Calculated properties

tetragonal tungsten(VI) oxide (P4/nmm) was studied in DFT (r2SCAN), where its enthalpy of formation equals -2.30 eV/atom. Measurements on WO3 (P21/c) find a formation enthalpy of -842.9 kJ/mol, or -2.184 eV/atom.
Hf3Mo2WN6 (P3) was studied in DFT-PBEsol, where its enthalpy of formation equals -1.45 eV/atom.